{"compound": "AgCrSSe", "space_group": "R3m", "method": "DFT-PBE", "formation energy from the elements [eV/atom]": -0.4}
{"compound": "GaNi₂Sb", "space_group": "No. 31", "method": "DFT-PBEsol", "formation energy from the elements [eV/atom]": -0.3}
{"compound": "Zr₂Hf₂S₇Se", "space_group": "No. 8", "method": "PET-MAD-S 1.6 (machine-learned potential)", "formation energy from the elements [eV/atom]": -1.8}
{"compound": "W₂TiTa₂C₅", "space_group": "No. 12", "method": "revTPSS", "remark": "doubtful: it includes the strain energy of another functional's geometry", "formation energy from the elements [eV/atom]": -0.5}
{"compound": "GaZn₂LaAs", "space_group": "No. 129", "method": "PET-OMat-S (machine-learned potential)", "formation energy from the elements [eV/atom]": -0.5}
{"compound": "SrAl2TiO6", "space_group": "P4/mmm", "method": "DFT-PBEsol", "remark": "doubtful: it includes the strain energy of another functional's geometry", "formation energy from the elements [eV/atom]": -2.7}
{"compound": "TaMoS₄", "space_group": "No. 187", "method": "rev-vdW-DF2", "formation energy from the elements [eV/atom]": -1.1}
{"compound": "InSc₂YN₄", "space_group": "No. 119", "method": "LAK", "remark": "doubtful: it includes the strain energy of another functional's geometry", "formation energy from the elements [eV/atom]": -1.5}
{"compound": "SC16 gallium(III) arsenide", "space_group": "No. 205", "expt.": "GaAs (F-43m): formation enthalpy = -87.8 kJ/mol (at 298 K, by tin solution calorimetry)", "method": "DFT-PBE", "formation energy from the elements [eV/atom]": -0.2}
{"compound": "Ni₆PtCo", "space_group": "No. 123", "method": "DFT-PBEsol", "formation energy from the elements [eV/atom]": 0.0}
{"compound": "manganese diselenide (MnSe₂)", "space_group": "No. 205", "method": "DFT-PBEsol", "formation energy from the elements [eV/atom]": -0.4}
{"compound": "TaTi₄C₂N₃", "space_group": "No. 160", "method": "TPSS", "remark": "doubtful: it includes the strain energy of another functional's geometry", "formation energy from the elements [eV/atom]": -1.4}